Calculated properties

Q: What does MACE-MPA-0 (machine-learned potential) give for Sb2S3 (R-3c) (remark: doubtful: it relaxed to a cell whose proportions differ from the given one's by over 8%)?
A: The atomic volume is 28 Å3/atom.
Experimentally, Sb2S3 (Pnma) has a volume of 24.25 Å³/atom (173 K, diffraction).